compound & symmetry & case & theory & result & observed \\
\hline
PbSiCSn & Pmm2, no. 25 & keeping the GeSiCSn lattice & PBE & density of states within about 0.2 eV of the Fermi level 0.270 states/eV per atom; mean Fermi velocity 8.557 10⁵ m/s & - \\
Ag4Bi & Ccce & at 0.5 GPa & PBE & density of states within about 0.2 eV of the Fermi level 0.323 states/eV per atom & - \\
Pt$_{3}$RuGe$_{2}$Si$_{2}$ & Pm, no. 6 & - & SCAN & density of states within about 0.2 eV of the Fermi level 0.189 states/eV per atom & - \\
B11 TiCu & - & - & PBEsol & density of states within about 0.2 eV of the Fermi level 0.602 states/eV per atom; mean Fermi velocity 3.935 10⁵ m/s & - \\
Ca$_{2}$Sn$_{2}$Se$_{3}$Te$_{3}$ & Cm, no. 8 & - & PBEsol & density of states within about 0.2 eV of the Fermi level 0.198 states/eV per atom & - \\
CrMnPBi & P3m1, no. 156 & - & r²SCAN & density of states within about 0.2 eV of the Fermi level 0.656 states/eV per atom; mean Fermi velocity 3.494 10⁵ m/s; spin polarisation near the Fermi level -25.60 %; largest spin moment on one atom 3.090 μB & - \\
CdI2-type iron(II) iodide & - & - & r2SCAN+rVV10 & density of states within about 0.2 eV of the Fermi level 0.888 states/eV per atom; mean Fermi velocity 1.412 10⁵ m/s; spin polarisation near the Fermi level -100 %; largest spin moment on one atom 3.505 μB & ordered moment 3.7 μB (for Fe) \\
Mn6FePtN2 & P4/mmm & - & LAK & density of states within about 0.2 eV of the Fermi level 0.582 states/eV per atom; spin polarisation near the Fermi level -7.41 %; largest spin moment on one atom 3.610 μB & - \\
rock-salt HgTe & Fm-3m & - & PW91 & density of states within about 0.2 eV of the Fermi level 0.635 states/eV per atom; mean Fermi velocity 7.588 10⁵ m/s & - \\
CaZn$_{2}$ & Imma, no. 74 & P = 3 GPa & PBEsol & density of states within about 0.2 eV of the Fermi level 0.503 states/eV per atom; melting point 1100 K & CaZn2 (Imma) at ambient pressure: melting point 977 K \\
TiVO4 & Imm2 & - & RPBE & density of states within about 0.2 eV of the Fermi level 0.460 states/eV per atom; largest spin moment on one atom 0.796 μB & - \\
Hf$_{3}$Zr & Pmm2, no. 25 & - & r2SCAN+SOC & density of states within about 0.2 eV of the Fermi level 0.696 states/eV per atom; mean Fermi velocity 3.759 10⁵ m/s & - \\